First-principles data

Experimentally, GaTe0.5Se0.5 (alloy, monoclinic, C2/m) has a band gap of 1.8 eV (nanostructure, photoluminescence). At the rVV10 level, ordered GaTe0.5Se0.5 (P-6m2, hexagonal) (under uniaxial strain of +2.4% in the [11-20] direction, other dimensions fixed) shows a computed E_g of 0.00 eV.
According to HISS+SOC, Al4GaAs5 (Imm2) has a computed lowest direct bandgap of 2.388 eV and a harmonic mean of the directional hole effective masses of 0.240 mₑ.
According to GGA-PBEsol, HgIn4Sb4S (R3m) has a volume of 32.9 Å³/atom.
In experiments on CaNb2O6 (Pbcn), the formation enthalpy is -2664 kJ/mol (powder, 298.15 K). At the rSCAN level, CaNb2O6 (calcium metaniobate) (C2/m, monoclinic) (remark: doubtful: it includes the strain energy of another functional's geometry) shows an E_form of -3.02 eV atom⁻¹.